Calculations on chromic iodide (No. 221) with LDA+SOC yield a density of states within about 0.2 eV of the Fermi level of 1.386 states/eV per atom, a largest spin moment on one atom of 4.192 μB and a largest orbital moment on one atom, in size of 0.042 μB. Measurements on CrI3 (R-3) find an ordered moment of 3 μB (for Cr, 4 K, neutron powder diffraction).
Calculations on fluorite-type nickel disilicide (biaxially strained by +1.5% in the (001) plane, cell otherwise fixed) with DFT (r2SCAN) yield a density of states within about 0.2 eV of the Fermi level of 0.278 states/eV per atom, a mean Fermi velocity of 6.874 10⁵ m/s, an energy relative to the unstrained cell of 5.689 meV/atom and a mean in-plane stress, positive in tension of 4.795 GPa.
With rSCAN, we obtain for Pb2NbTaO6 (No. 123) a density of states within about 0.2 eV of the Fermi level of 0.416 states/eV per atom.
Calculations on Sr2RuCuZn6 (No. 12) with WC yield a density of states within about 0.2 eV of the Fermi level of 0.491 states/eV per atom.
With DFT (PBEsol), we obtain for Hf4Ru3Co (Pmmm) (-1% biaxial strain in the (001) plane) a density of states within about 0.2 eV of the Fermi level of 0.528 states/eV per atom, a spin polarisation near the Fermi level of 23.14 %, a largest spin moment on one atom of 0.601 μB, an energy relative to the unstrained cell of 3.550 meV/atom and a mean in-plane stress, positive in tension of -3.542 GPa.
Calculations on NbS2 (R-3m) with GFN1-xTB (tight binding) yield a density of states within about 0.2 eV of the Fermi level of 1.083 states/eV per atom and a mean Fermi velocity of 1.952 10⁵ m/s.
Calculations on BaAg2MnTe4 (No. 23) with hybrid DFT (HSE06) yield a density of states within about 0.2 eV of the Fermi level of 0.247 states/eV per atom, a spin polarisation near the Fermi level of 54.26 % and a largest spin moment on one atom of 4.122 μB.
With WC, we obtain for eta-AuSn4 (Ccce) a density of states within about 0.2 eV of the Fermi level of 0.450 states/eV per atom.
Calculations on Hf2Ir2Co2InSn (No. 115) with WC yield a density of states within about 0.2 eV of the Fermi level of 0.352 states/eV per atom, a spin polarisation near the Fermi level of 53.33 % and a largest spin moment on one atom of 1.268 μB.
Calculations on Ba2NbMoO6 (No. 225) (at a pressure of 20 GPa) with DFT (PBEsol) (remark: not the ground state; doubtful: the k-mesh, or the interpolation on it, may be too coarse) yield a density of states within about 0.2 eV of the Fermi level of 0.312 states/eV per atom.
Calculations on HfMoNb (P4/nmm) with hybrid DFT (HSE06) yield a density of states within about 0.2 eV of the Fermi level of 0.838 states/eV per atom.
With DFT (PBEsol), we obtain for In5N2P2Sb (I-4m2) a density of states within about 0.2 eV of the Fermi level of 0.164 states/eV per atom.
Calculations on VBr2Cl (No. 40) (with the lattice vectors of TiBr2Cl) with rVV10 yield a density of states within about 0.2 eV of the Fermi level of 0.789 states/eV per atom, a spin polarisation near the Fermi level of 91.29 % and a largest spin moment on one atom of 1.798 μB.
Calculations on Ta2Mn3Al (P4/mmm) (-3.6% biaxial strain in the (110) plane) with hybrid DFT (HSE06) yield a density of states within about 0.2 eV of the Fermi level of 0.214 states/eV per atom, a spin polarisation near the Fermi level of -57.53 % and a largest spin moment on one atom of 1.484 μB.
Calculations on BaMgIn3 (No. 119) (at a pressure of 3 GPa) with hybrid DFT (HSE06) yield a density of states within about 0.2 eV of the Fermi level of 0.242 states/eV per atom.
With DFT (PBEsol), we obtain for InGa3N3Sb (Cm) a density of states within about 0.2 eV of the Fermi level of 0.469 states/eV per atom.
With LDA+SOC, we obtain for CoIn (No. 221) a density of states within about 0.2 eV of the Fermi level of 0.795 states/eV per atom, a mean Fermi velocity of 2.683 10⁵ m/s and a largest spin moment on one atom of 0.226 μB.
Calculations on YMnNiGe2 (No. 119) with DFT-LDA yield a density of states within about 0.2 eV of the Fermi level of 1.019 states/eV per atom, a spin polarisation near the Fermi level of -7.04 % and a largest spin moment on one atom of 2.006 μB.
Calculations on YSc2InC (No. 123) with hybrid DFT (HSE06) yield a density of states within about 0.2 eV of the Fermi level of 0.074 states/eV per atom.
With HSE12s, we obtain for Ca3CuN2O (No. 123) (+3% strain applied along the [001] axis) a density of states within about 0.2 eV of the Fermi level of 0.440 states/eV per atom, an energy relative to the unstrained cell of 8.047 meV/atom and a uniaxial stress, positive in tension of 5.493 GPa.
Calculations on Fe5Ge (No. 164) with mBEEF yield a density of states within about 0.2 eV of the Fermi level of 0.701 states/eV per atom, a spin polarisation near the Fermi level of -37.41 % and a largest spin moment on one atom of 2.543 μB.
Calculations on Ti6C (No. 162) with MS0 yield a density of states within about 0.2 eV of the Fermi level of 0.630 states/eV per atom.
Calculations on ZrBi (P213) with mBEEF yield a density of states within about 0.2 eV of the Fermi level of 0.473 states/eV per atom.
With MS2, we obtain for Hf4ZrRh (No. 123) (uniaxial strain ∥ [001]: +1%, transverse dimensions constant) a density of states within about 0.2 eV of the Fermi level of 1.009 states/eV per atom.
Calculations on MnFeCo2Ni4 (No. 25) ((001)-plane biaxial strain: -4.5%) with DFT (PBEsol) yield a density of states within about 0.2 eV of the Fermi level of 1.087 states/eV per atom, a spin polarisation near the Fermi level of -3.59 %, a largest spin moment on one atom of 2.878 μB, an energy relative to the unstrained cell of 42.93 meV/atom and a mean in-plane stress, positive in tension of -15.80 GPa.
Calculations on Sc2ZrTiCo4 (No. 123) ((100)-plane biaxial strain: +3.6%) with r2SCAN+rVV10 (remark: doubtful) yield a density of states within about 0.2 eV of the Fermi level of 0.403 states/eV per atom, a spin polarisation near the Fermi level of 60.19 %, a largest spin moment on one atom of 1.353 μB, an energy relative to the unstrained cell of 28.45 meV/atom and a mean in-plane stress, positive in tension of 7.894 GPa.
Calculations on Ti4CN3 (No. 65) (-1.6% strain applied along the [010] axis) with DFT (r2SCAN) yield a density of states within about 0.2 eV of the Fermi level of 0.359 states/eV per atom, an energy relative to the unstrained cell of 4.403 meV/atom and a uniaxial stress, positive in tension of -8.921 GPa.
Calculations on CaAuCdGe2 (I-4m2) with DFT (PBEsol) yield a density of states within about 0.2 eV of the Fermi level of 0.206 states/eV per atom.
Calculations on Si2CGe (Pmc21) (-0.5% biaxial strain in the (100) plane) with r2SCAN-L yield a density of states within about 0.2 eV of the Fermi level of 0.059 states/eV per atom, an energy relative to the unstrained cell of 0.826 meV/atom and a mean in-plane stress, positive in tension of -1.594 GPa.
Calculations on Ti3Ga4 (No. 71) (-1% strain applied along the [100] axis) with DFT (r2SCAN) yield a density of states within about 0.2 eV of the Fermi level of 0.484 states/eV per atom, an energy relative to the unstrained cell of 0.857 meV/atom and a uniaxial stress, positive in tension of -1.202 GPa.
With DFT (r2SCAN), we obtain for MgSn3 (No. 221) a density of states within about 0.2 eV of the Fermi level of 0.410 states/eV per atom.
With rMGGAC, we obtain for MgAg2Sn (No. 123) a density of states within about 0.2 eV of the Fermi level of 0.303 states/eV per atom.